Computed values

Crystal & Symmetry & System & Theory & Remark & Result & lab value \\
\hline
Ba₂VRuO₆ & P4/mmm, No. 123 & [100]–[001] shear strain: +2.4% & LDA & doubtful & spin polarization near E_F 3.00 % & - \\
Fe2Co4InSi & R-3m & +3% biaxial strain in the (0001) plane & PBE & - & (0001) out-of-plane strain -2.046 % & - \\
W2Hf2S3Te5 & Pm & - & rev-vdW-DF2 & - & D_calc 8.379 g cm⁻³; avg. NN distance r_NN 2.652 Å; unit-cell parameter a 6.229 Å; unit-cell edge length b 3.346 Å; unit cell dimension c 13.88 Å; angle between the a and c axes of the conventional cell 92.02 ° & - \\
Ni₅Cu₃In₄ & P3m1, No. 156 & - & SevenNet-0 (machine-learned potential) & - & atomic volume 14.3 A^3/atom & - \\
CsSnClI2 & P4/mmm & at 4 GPa & PBEsol+D3(BJ) & - & atomic volume 34.9 A^3/atom & - \\
CaZrO3 & P3m1 & +2% biaxial strain in the (0001) plane & PBE & - & ε_s 25.0 & unstrained CaZrO3 (perovskite, Pnma): static permittivity 28 (ceramic, approximate) \\
In3GaSbAs3 & Pmm2 & +1% biaxial strain in the (001) plane & PBEsol & - & energy difference ΔE with respect to the unstrained lattice 1.260 meV atom⁻¹; mean biaxial stress (tension positive) 0.726 GPa & - \\
ZrTaSiGe & Pm, No. 6 & - & PET-MAD-S 1.6 (machine-learned potential) & without LO-TO splitting & highest phonon wavenumber at q = 0 (without LO–TO splitting) 367 cm^-1 & - \\
ordered Sn₀.₅Ge₀.₅Te & Pmn2₁, No. 31 & P = 2 GPa & rev-vdW-DF2 & - & distance from germanium to the furthest atom in its first coordination sphere 2.818 Å; volume strain ε_V -6.183 % & - \\
ordered Sn₀.₂₅Ge₀.₂₅Si₀.₅O₂ & C2, No. 5 & (100)-plane biaxial strain: +2.4% & LDA & doubtful: it relaxed to a cell whose proportions differ from the given one's by over 8% & atomic volume 12.9 A^3/atom & - \\
HgZn₅S₅Te & P3m1, No. 156 & - & Stillinger-Weber (force field) & - & lowest optical-branch frequency at the BZ center (negative for an imaginary mode) 29.15 cm^-1 & - \\
SnSiO4 & Cc & +2.4% uniaxial strain along [010] & r2SCAN & - & unit-cell parameter a 9.575 Å; unit-cell edge length b 5.152 Å; unit cell dimension c 8.909 Å; D_calc 3.487 g cm⁻³; avg. NN distance r_NN 1.671 Å; shortest Si nearest-neighbour distance 1.608 Å & - \\
PbTaNb₂O₆ & Amm2, No. 38 & - & LDA & - & formation energy -2.34 eV per atom & - \\
LiCuO & I4/mmm, No. 139 & - & PBEsol+D3(BJ) & - & electron effective mass m* 0.57 m_0 & - \\
ordered InP₀.₅As₀.₂₅Sb₀.₂₅ & P4̄m2, No. 115 & - & PBEsol & - & atomic volume 28.3 A^3/atom & - \\
high quartz (silica) & - & - & PBE0 & - & calculated lowest direct band-gap energy E_dir 8.280 eV & SiO2 (P42/mnm): optical gap 8.75 eV (single crystal, 290 K, optical absorption threshold) \\
CoAl₇ & Pmmm, No. 47 & - & r2SCAN & - & density of states N(E) averaged over approximately E_F ± 0.2 eV 0.326 states/eV per atom & - \\
Mg & Fm-3m & - & optB88-vdW & - & Debye temperature from elastic constants 364.7 K & Mg (hcp, P63/mmc): Debye temperature 400 K \\
LaBrCl₂ & Pm, No. 6 & - & PBEsol & doubtful & hole conductivity effective mass (directional harmonic mean) 1.070 m_0 & - \\
Mg₃PAs & Cmme, No. 67 & +2.4% axial strain in the [001] direction & PBEsol & - & energy difference ΔE with respect to the unstrained lattice 3.408 meV atom⁻¹; σ (uniaxial, tension positive) 2.055 GPa & - \\
In₂Ga₂NAs₃ & Pm, No. 6 & (100)-plane biaxial strain: +1% & PBE & - & energy difference ΔE with respect to the unstrained lattice 1.806 meV atom⁻¹; mean biaxial stress (tension positive) 1.250 GPa & - \\
ScBP₂ & Amm2, No. 38 & P = 4 GPa & TPSS & - & density of states N(E) averaged over approximately E_F ± 0.4 eV 0.214 states/eV per atom & - \\
zirconium molybdate & P3̄m1, No. 164 & (0001)-plane biaxial strain: +1.5% & GW (G0W0@PBE) & - & calculated lowest direct band-gap energy E_dir 4.947 eV & - \\
AuCuSn2 & Pnnm & +1% uniaxial strain along [001] & CHGNet 0.3.0 (machine-learned potential) & - & energy difference ΔE with respect to the unstrained lattice 0.073 meV atom⁻¹; σ (uniaxial, tension positive) 0.106 GPa & - \\
beta-silicon nitride & - & initial space group P63/m & HSE06@PBE & - & calculated E_g 5.79 eV & Si3N4 (Fd-3m): band gap 4.85 eV (powder, soft X-ray emission and absorption) \\
ZrSiC₂ & P6₃mc, No. 186 & - & PET-OMat-S+D3(BJ) (machine-learned potential) & - & elastic stiffness constant C44 19.39 GPa; VRH Poisson's ratio 0.363 & - \\
Cu₆Cl₅I & Cmmm, No. 65 & - & PBEsol & - & atomic volume 17.0 A^3/atom & - \\
ordered Ge₀.₈Si₀.₂ & R3̄m, No. 166 & - & PET-OMat-S (machine-learned potential) & - & incompressibility 61 GPa & - \\
CuInAsCl & R3m & - & PBEsol+D3(BJ) & doubtful & density of states N(E) averaged over approximately E_F ± 0.2 eV 0.461 states/eV per atom & - \\
ordered SrHf₀.₅Zr₀.₅O₃ & Pmm2, No. 25 & - & MACE-MPA-0 (machine-learned potential) & - & atomic volume 14.6 A^3/atom & - \\
tungsten ditelluride & - & isolated sheet & PBEsol & - & ionization energy 4.75 eV & - \\
NbTiWSi₆ & P2, No. 3 & - & PET-OMAD-S (machine-learned potential) & - & G_Hill 123.1 GPa; polycrystalline Young's modulus (Hill) 297.5 GPa; VRH Poisson's ratio 0.208; isotropic aggregate V_P 7.117 km s⁻¹; polycrystalline transverse sound velocity 4.320 km s⁻¹; Debye temperature from elastic constants 592.6 K & - \\